Simulation summary

evGW0@PBEsol predicts that YSc3BN5 (Imm2) has a computed band gap of 0.5 eV. DFT-LDA predicts that ZnMoO4 (C2/c) has an electron effective mass of 3.99 m_e. HSE06+D3(BJ) gives C17H10N5O8Se4 (P-1) (at the lattice parameters of C17H10N5O8S4) (remark: doubtful: the cell isn't fully relaxed) a computed band gap of 1.3 eV. PBEsol+DMFT gives ordered Sr0.5Ca0.5NiO2 (I4/mmm) a largest lasting moment of a d shell in the paramagnet of 1.785 μB and a largest instantaneous moment of a d shell of 1.849 μB. TASK gives ordered W0.75Mo0.25O3 (I4mm) (under uniaxial strain of -1.2% in the [100] direction) an onset of strong absorption (10 per μm) of 2.474 eV, a reflectance at 589 nm of 22.19 %, a refractive index at 589 nm of 2.778, a refractive index at 193 nm of 1.236 and an extinction coefficient at 193 nm of 1.237. r2SCAN+D3(BJ) gives PICl6 (P-42_1m) a volume of 30 Å³/atom. rev-vdW-DF2 predicts that CdTe (R-3m) has a hole mass (harmonic mean over directions) of 0.414 m_e, a shear modulus (Hill average) of 11.98 GPa, a Young's modulus (Hill average) of 30.40 GPa, an elastic constant C11 of 54.20 GPa and an elastic constant C12 of 21.81 GPa. When CdTe (F-43m) is measured, the hole mass is 0.72 mₑ (of the heavy hole), the shear modulus is 14.2 GPa and the Young's modulus is 36.5 GPa (polycrystal, 298 K, hot-pressed Irtran). GGA-PBEsol predicts that Mg7S2Te5 (R3m) has a hole mass (harmonic mean over directions) of 0.524 m_e.